{"formula": "orthorhombic SnCd2O4", "case": "ε_[001] = +0.75%, uniaxial", "xc": "DD-RSH-CAM", "calculated band gap [eV]": 3.06}
{"formula": "NiPdSr", "sg": "Imma", "xc": "PBEsol", "calculated band gap [eV]": 0.00}
{"formula": "Sc2O2S", "sg": "Immm", "xc": "PBE0", "calculated band gap [eV]": 4.56}
{"formula": "ZrBa2GeO6", "sg": "P4/mmm", "xc": "HSE06", "calculated band gap [eV]": 3.49}
{"formula": "In2AsSb", "sg": "Pmm2", "xc": "M06-SX", "calculated band gap [eV]": 0.00, "measured": "InAs0.50Sb0.50 (alloy, zinc blende, F-43m): band gap = 0.11 eV (film, 5 K, magneto-infrared transmission)"}
{"formula": "Zn2Rh2CaB", "sg": "P4/mmm", "xc": "HISS", "calculated band gap [eV]": 0.00}
{"formula": "MgTiO3", "sg": "C2/m", "case": "on the lattice of MgSiO3", "xc": "PBEsol", "calculated band gap [eV]": 3.76, "measured": "unstrained MgTiO3 (geikielite, R-3): band gap = 3.7 eV"}
{"formula": "CsFrAt2", "sg": "P4/mmm", "case": "(001)-plane biaxial strain: +1.6%", "xc": "LDA", "calculated band gap [eV]": 2.30}
{"formula": "Zn4NiSc", "sg": "P-6m2", "xc": "HSE06", "calculated band gap [eV]": 0.00}
{"formula": "SrLi2GeS4", "sg": "I-42m", "xc": "HSE06", "calculated band gap [eV]": 3.14, "measured": "band gap = 3.75 eV (tetragonal)"}
{"formula": "LaNbO4", "sg": "I41/a", "xc": "LDA", "calculated band gap [eV]": 4.13, "measured": "LaNbO4 (monoclinic fergusonite, C2/c): band gap = 4.35 eV (powder, UV-vis diffuse reflectance)"}
{"formula": "VLaBa2O6", "sg": "Fm-3m", "xc": "HSE06", "calculated band gap [eV]": 2.96}
{"formula": "GeTe", "sg": "Cmcm", "xc": "HSE06+D3(BJ)", "calculated band gap [eV]": 0.00, "measured": "GeTe (R3m): optical gap = 0.8 eV (crystalline, approximate absorption edge, probably Burstein-shifted above the true gap)"}
{"formula": "YLa3S6", "sg": "P3m1", "xc": "HSE06", "calculated band gap [eV]": 3.06}
{"formula": "Hg2Zn2Se3Te", "sg": "Cm", "case": "on the lattice of Cd2Zn2Se3Te", "xc": "HSEsol", "calculated band gap [eV]": 0.70}
{"formula": "SiN2", "sg": "Pa-3", "xc": "HSE12s", "calculated band gap [eV]": 6.99}
{"formula": "ZrAg3KSe4", "sg": "P-43m", "xc": "HSE06", "calculated band gap [eV]": 2.10}
{"formula": "Bi2As3P3S12", "sg": "Pm", "xc": "LDA", "calculated band gap [eV]": 0.54}
{"formula": "SrSiAs2", "sg": "I-42d", "xc": "DD-RSH-CAM", "calculated band gap [eV]": 1.36}
{"formula": "CdBaOSe", "sg": "P6_3mc", "xc": "DD-PBE0", "calculated band gap [eV]": 2.93}
{"formula": "Na2GeBr2Cl2", "sg": "Cmmm", "xc": "TM", "calculated band gap [eV]": 2.93}
{"formula": "Ni2Ge", "sg": "P6_3/mmc", "case": "(11-20)-plane biaxial strain: -0.5%", "xc": "HSE06", "calculated band gap [eV]": 0.00}
{"formula": "CdRhNiTl", "sg": "F-43m", "xc": "HISS", "calculated band gap [eV]": 0.00}
{"formula": "Pb3Sn3SeS5", "sg": "Cm", "case": "-0.75% biaxial strain in the (100) plane", "xc": "vdW-DF3-opt1", "calculated band gap [eV]": 0.63}